Task: estimate the GGA-PBEsol result for InAlPAs (space group Pmm2) (-2% uniaxial strain along [100]).
Answer: volume 23.8 Å³ per atom

Q: What does GGA-PBE give for NiAs-type RhBi (space group P6<sub>3</sub>/mmc)?
A: The density of states at the Fermi level is 0.693 states/eV per atom and the mean Fermi velocity is 5.960 10⁵ m/s.

Q: What does LAK give for Na2HfMoO6 (space group R3) (remark: doubtful: it includes the strain energy of another functional's geometry)?
A: The energy of formation is -2.74 eV per atom.

Q: What does r²SCAN give for MgCu2-type Be<sub>2</sub>Ti (at 9 GPa)?
A: The density of states within about 0.2 eV of the Fermi level is 0.329 states/eV per atom, the spin polarisation near the Fermi level is 40.55 % and the largest spin moment on one atom is 0.835 μB.

Q: What does revPBE give for MgCdSn<sub>4</sub>O<sub>6</sub> (space group P3m1) (on the lattice of MgCdZn4O6)?
A: The density of states within about 0.4 eV of the Fermi level is 0.158 states/eV per atom.

Task: estimate the GGA-PBE result for Fe2PBr (space group R-3m) (remark: doubtful).
Answer: density of states within about 0.2 eV of the Fermi level 0.720 states/eV per atom and spin polarisation near the Fermi level -41.35 %

Q: What does GGA-PBE give for RuCo<sub>2</sub>NiSi<sub>8</sub> (space group Cm)?
A: The lattice constant a is 12.83 Å, the lattice constant b is 3.816 Å, the lattice constant c is 6.709 Å, the density is 5.149 g/cm³, the mean distance to the nearest neighbour is 2.328 Å and the β of the conventional cell is 99.42 °.

Task: estimate the Stillinger-Weber (force field) result for CdHg<sub>3</sub>S<sub>2</sub>Se<sub>2</sub> (space group P3m1) (remark: without LO-TO splitting).
Answer: top optical phonon 357 cm⁻¹

Q: What does GGA-PBE give for Zn<sub>3</sub>Al<sub>2</sub>S<sub>6</sub> (space group R3)?
A: The calculated band gap is 2.57 eV.

Task: estimate the rev-vdW-DF2 result for Li2AgPb (space group F-43m).
Answer: volume 19.6 Å³ per atom
Experimentally, it has a volume of 18.61 Å³/atom (diffraction).

Q: What does GGA-PBEsol give for AlN (space group P6<sub>3</sub>/mmc) (started as NiAs type)?
A: The energy relative to the wurtzite structure is 268.9 meV/atom.

Q: What does r²SCAN give for Zr<sub>4</sub>AgCu (space group C2/m) (+2.25% biaxial strain in the (010) plane)?
A: The density of states within about 0.2 eV of the Fermi level is 0.595 states/eV per atom, the energy relative to the unstrained cell is 10.89 meV/atom and the mean in-plane stress, positive in tension is 3.836 GPa.

Task: estimate the GGA-PBEsol result for PbGeTi<sub>2</sub>O<sub>6</sub> (space group P4/mmm).
Answer: elastic constant C13 124.5 GPa, elastic constant C33 328.1 GPa and elastic constant C44 79.13 GPa

Task: estimate the MS2 result for cubic AlSb.
Answer: volume 29.4 Å³ per atom
As measured, AlSb (F-43m) has a volume of 28.86 Å³/atom (diffraction).

Task: estimate the GGA-PBEsol result for ordered Ge<sub>0.25</sub>Si<sub>0.75</sub>C (space group P3m1) (-1% biaxial strain in the (0001) plane).
Answer: lowest optical phonon at the zone centre (negative if imaginary) 146.0 cm⁻¹ and mean electronic relative permittivity 7.326

Q: What does WC give for LaBiAl<sub>2</sub>O<sub>6</sub> (space group P4/nbm) (remark: doubtful: it includes the strain energy of another functional's geometry)?
A: The energy relative to the I-42m order is 4.052 meV/atom.